First-principles data

When Na2SO3 (P-3) is measured, the volume is 13.10 Å³/atom (diffraction). Within optB86b-vdW, trigonal Na$_2$SO$_3$ (P-3) is found to have a volume of 13.2 Å3/atom.
tetragonal ScTaCo$_2$Bi$_2$ (I-42d) was studied in DFT-r2SCAN, where its ΔH$_f$ equals -0.23 eV/atom.
In experiments on ZrO2 (monoclinic, P21/c), the mean surface energy is 2.9 J/m² (surface enthalpy, hydrated surface, averaged over facets, calorimetry on nanoparticles). a m-ZrO$_2$(110) slab was studied in DFT-r2SCAN, where its surface energy per unit area equals 1.46 J m-2.
Within r²SCAN+rVV10, monoclinic MgHf$_3$S$_6$ (C2/m) is found to have a charge-current spin polarization P$_j$ (majority spin positive) of 0.00 %, a root-mean-square Fermi speed ⟨v_F²⟩^(1/2) of 5.92 10⁵ m/s, a min. plasma freq. over all directions of 1.85 eV, a ρ$_{0λ}$ of 20.0 10⁻¹⁶ Ω m², a product of bulk resistivity and mean free path along the most favourable axis of 14.1 10⁻¹⁶ Ω m² and a product of bulk resistivity and mean free path along the least favourable axis of 85.0 10⁻¹⁶ Ω m².
a monoclinic Ga$_5$Al$_7$O$_{17}$(11-1) slab (Cm) was studied in DFT-r2SCAN, where its surface energy per unit area equals 1.30 J m-2.
Sr2CuBi (Fm-3m) (temperature: 300, carriers: electrons, doping: 19) was studied in DFT-r2SCAN, where its second-best-axis μ$_n$ at 300 K computed with AMSET equals 909 cm2/V·s, its Fröhlich scattering fraction for electrons in the impurity-free crystal at 300 K equals 87 %, its electron POP scattering rate at 300 K (undoped crystal) equals 10.5 per ps, its AMSET carrier mobility at an n-type doping level of 10¹⁹ cm⁻³ and T = 300 K equals 688 cm2/V·s, its electrical conductivity at an electron concentration of 10¹⁹ cm⁻³ and 300 K (AMSET) equals 1104 S/cm and its CBM deformation potential E$_{def}$ equals 3.1 eV.
Within DFT-r2SCAN, orthorhombic CoAlSi (Aea2) is found to have a ΔH$_f$ of -0.38 eV/atom.
Within r²SCAN+U with independent particles and r²SCAN+U's gap, at long wavelengths, Nb2V4O9 (P3c1) is found to have a zero-frequency birefringence at the independent-particle level of 0.124 and an independent-particle refractive index in the long-wavelength limit of 3.29.
Within PBEsol with the coupling to phonons, with spin-orbit coupling, cubic KBi$_3$ (Pm-3m) is found to have a Sommerfeld coefficient with SOC of 26.25 mJ/(mol K²).
ZnMoN2 (R3m) was studied in rev-vdW-DF2, where its volume equals 10.5 Å3/atom.
Within r²SCAN+rVV10, the (12-32) surface of K2Sr6Cd7Ge39 (R3) (remark: may be polar) is found to have a surface energy per unit area of 0.80 J m-2.
a tetragonal Nb$_5$Si$_3$(310) slab (I4/mcm) was studied in DFT-r2SCAN, where its surface energy per unit area equals 2.57 J m-2.
monoclinic TiNb$_2$C$_3$ (C2/m) was studied in linear response in r²SCAN, where its electron-phonon coupling constant λ equals 0.67.
Within Meep, on r²SCAN, hexagonal La$_3$NiRh$_2$P$_3$ (P6$_3$/mmc) is found to have a wire-grid polarisation extinction ratio for 248 nm light of 31.8 dB and a wire-grid polarizer transmittance at 248 nm of 44 %.
Within r²SCAN+rVV10, the CsGaSb2 (100) surface (Pna21) is found to have an ionization potential (IP) of 1.83 eV.
an orthorhombic NaCuSi(010) slab (Pnma) was studied in DFT-r2SCAN, where its surface energy per unit area equals 0.67 J m-2.
HfTi3O8 (P-1) was studied in DFT-r2SCAN, where its ΔH$_f$ equals -3.40 eV/atom.
orthorhombic CsRbBiSb (P2$_1$2$_1$2$_1$) (temperature: 300) was studied in r²SCAN+rVV10, where its lattice contribution to the c-axis thermal conductivity at 300 K from Boltzmann transport theory at the r2SCAN level equals 0.24 W/mK.
Within r²SCANh, monoclinic ordered Mg$_{2.75}$Hg$_{0.25}$As$_2$ (C2) is found to have a computed bandgap energy of 1.91 eV.
Within DFT-r2SCAN, YMg4Cu (Cmmm) is found to have a lowest principal resistivity ρ$_{min}$ at 300 K (phonon scattering only) of 15.68 uOhm cm.
Within Meep, on r²SCAN+rVV10, orthorhombic Hg$_3$In$_6$P$_7$Se$_2$ (Imm2) is found to have a contrast for dense lines and spaces on the mask of 93.7 % and a two-pitch best-focus delta of the mask of 8.4 nm.
Within DFT-r2SCAN, tetragonal Pd$_3$Cu$_2$ (I4/mmm) is found to have a D$_{calc}$ of 10.90 g/cm³, a cohesive energy of 4.11 eV/atom and an electronic DOS g(E$_F$) of 0.655 per eV per atom.
Within AMSET without the carriers' screening of phonons (r²SCAN's bands fitted to HSE06's, with spin-orbit coupling), tetragonal BaLa$_2$ZnTe$_5$ (I4/mcm) (temperature: 900, bands: hse06, carriers: electrons, doping: 19) is found to have an electron mobility at 900 K (AMSET) of 8 cm2/V·s, a second-best-axis μ$_n$ at 900 K computed with AMSET of 10 cm2/V·s, a Fröhlich scattering fraction for electrons in the impurity-free crystal at 900 K of 98 %, an electron POP scattering rate at 900 K (undoped crystal) of 418.2 per ps, an AMSET carrier mobility at an n-type doping level of 10¹⁹ cm⁻³ and T = 900 K of 7 cm2/V·s and an electrical conductivity at an electron concentration of 10¹⁹ cm⁻³ and 900 K (AMSET) of 12 S/cm.
rhombohedral Mg$_2$AlTi$_9$N$_{12}$ (R3m) was studied in DFT-r2SCAN, where its ΔH$_f$ equals -1.78 eV/atom.
Within DFT (LDA), hexagonal SrGaSn (P-6m2) is found to have a magnetic moment of 0.00 μB per atom.
a trigonal SnBi$_2$Sb$_2$(0001) slab (P-3m1) was studied in DFT-r2SCAN, where its surface energy per unit area equals 0.29 J m-2.
NaLi2P (Fm-3m) was studied in r²SCAN+rVV10, where its bulk modulus B$_0$ equals 42 GPa.
Within r²SCAN+U, monoclinic Cs$_4$CoTiO$_6$ (C2/m) is found to have a computed direct gap E$_g$^dir of 1.88 eV and a computed band gap with SOC of 1.86 eV.
Within DFT-r2SCAN, orthorhombic WMn$_3$B$_4$ (Amm2) is found to have a magnetic moment of 0.00 μB per atom.
Pb2GeTeSe2 (P3m1) was studied in r²SCAN+rVV10, where its magnetic moment equals 0.00 μB per atom.
Within r²SCAN+rVV10, orthorhombic Zn$_2$AuInSn$_2$Te$_8$ (P222) is found to have a magnetic moment of 0.00 μB per atom.
Measurements on Hg2GeTe4 (I-4) find a band gap of 0.4 eV (polycrystal, Goldsmid-Sharp estimate from the measured Seebeck maximum). Within DFT-HSE06, Hg2GeTe4 (Pc) is found to have a computed direct gap E$_g$^dir of 0.84 eV.